* SrAg₅ (#216), Y on the Sr site (Y_Sr), 1 out of 4: hybrid DFT (HSE06) (remark: doubtful: it includes the strain energy of another functional's geometry) substitution energy -0.05 eV
* AgBiSTe (#129): DFT (PBEsol) minimum optical phonon frequency ω_min at the Γ point (imaginary modes negative) 16.14 1/cm
* A15 Ta₃Sn, Zn on the Ta site (Zn_Ta), 1 out of 24: r²SCAN+rVV10 substitution energy 0.65 eV
* LaCoN₃ (#2), (100) slab, 12.1 Å thick: hybrid DFT (HSE06) E_surf 0.58 J m-2
* AlTiSiN (#186), (11-20) slab, 7.1 Å thick: DFT-LDA (remark: doubtful: the cells may differ in a second way, such as a distortion that only some of them made, so their differences needn't come from the stated change) DOS near EF (about ±0.2 eV) 0.485 states/eV per atom
* Ca₂ZnGa₇ (#115), neutral Zn-on-Ga antisite (Zn_Ga) (site 1 of 5), vs. pure elements, 30 atoms/cell: DFT-LDA (remark: doubtful: it includes the strain energy of another functional's geometry) defect formation enthalpy ΔHf 0.07 eV
* Mg₂YBiO₆ (#146), W on the Bi site (W_Bi), 1 out of 4: DFT (r2SCAN) lattice parameter a 5.399 Å, length of lattice vector c 14.37 Å, doped-site bond distance d_avg, averaged over the 6 nearest neighbours 1.943 Å, change in average atomic volume -0.834 %
* silver aluminum selenide (AgAlSe₂) (#156), Ge on the Al site (Ge_Al), Ge doping level: 25%: DFT (r2SCAN) lattice parameter a 3.752 Å, length of lattice vector c 7.137 Å, doped-site bond distance d_avg, averaged over the 6 nearest neighbours 2.663 Å, change in average atomic volume 1.630 %
* AuAlS₂ (#72), Cd on the Al site (Cd_Al), 1 out of 8: r²SCAN+D3(BJ) lattice parameter a 6.373 Å, length of lattice vector b 8.901 Å, length of lattice vector c 5.988 Å, doped-site bond distance d_avg, averaged over the 4 nearest neighbours 2.530 Å, change in average atomic volume 0.008 %
* KLaS2 (R-3m): HSE12s calculated Eg 3.49 eV; vs observed: KLaS2 (R-3m): optical gap = 3.82 eV (at room temperature, from the photoluminescence excitation spectrum, on a lightly Eu-doped single crystal)
* orthorhombic iron tetraboride, Al on the B site (Al_B) (6-fold site), 1 out of 32: GAM DOS near EF (about ±0.4 eV) 0.364 states/eV per atom
* Ta4AlC3 (P63/mmc), Au substituting for Ta (6-fold site), 3.12% Au: r²SCAN+SOC DOS near EF (about ±0.4 eV) 0.278 states/eV per atom
* La₄SbSe₂S (#74): DFT (PBEsol) formation energy from the elements -1.86 eV per atom
* ZrPd₂Au (#139), (100) slab, 6.0 Å thick: PET-MAD-S 1.6 (machine-learned potential) E_surf 1.85 J m-2
* PtAu₅ (#65): DFT (PBEsol) average volume per atom 16.6 Å^3/atom
* WCrB₂ (#109), (110) slab, 6.4 Å thick: HISS (remark: doubtful: it includes the strain energy of another functional's geometry) E_surf 3.04 J m-2
* ordered Cd₀.₁₂₅Zn₀.₈₇₅O (#156), neutral vacant Zn site (Va_Zn) (site 3 of 7), supercell size: 48 atoms: EV93 (remark: doubtful: the moment doesn't fit the electron count, so bands are partly filled on this k-mesh) net spin magnetization integrated over the cell 1.368 Bohr magnetons, largest local spin magnetic moment μ_spin 0.292 Bohr magnetons
* In₂Al₄As₃Sb₃ (#1), P on the As site (P_As) (next to 3 Al and 1 In), 1 out of 6: MS2 (remark: doubtful: it includes the strain energy of another functional's geometry) substitution energy -0.02 eV
* Ba₄Hf₃TiO₁₂ (#38): DFT (PBEsol) lattice parameter a 16.35 Å, length of lattice vector b 5.849 Å, length of lattice vector c 5.867 Å
* InGaB₄As₆ (#8): WC (remark: doubtful: it includes the strain energy of another functional's geometry) energy relative to the composition-weighted average of GaB₂As₃ and InB₂As₃ in their Imm2 forms 7.672 meV per atom
* Sc₄Sb₄Se₃S (#107): PET-OMAD-S (machine-learned potential) formation energy from the elements -1.09 eV per atom
* La₃Zn₂Al (#123), (110) slab, 13.0 Å thick: optB88-vdW electron work function 3.22 eV
* La₄Ag₂O (#139), (100) slab, 12.4 Å thick: DFT (r2SCAN) electron work function 2.58 eV
* MgTa₂Se₂S₂ (#58): DFT (PBEsol) average volume per atom 18.9 Å^3/atom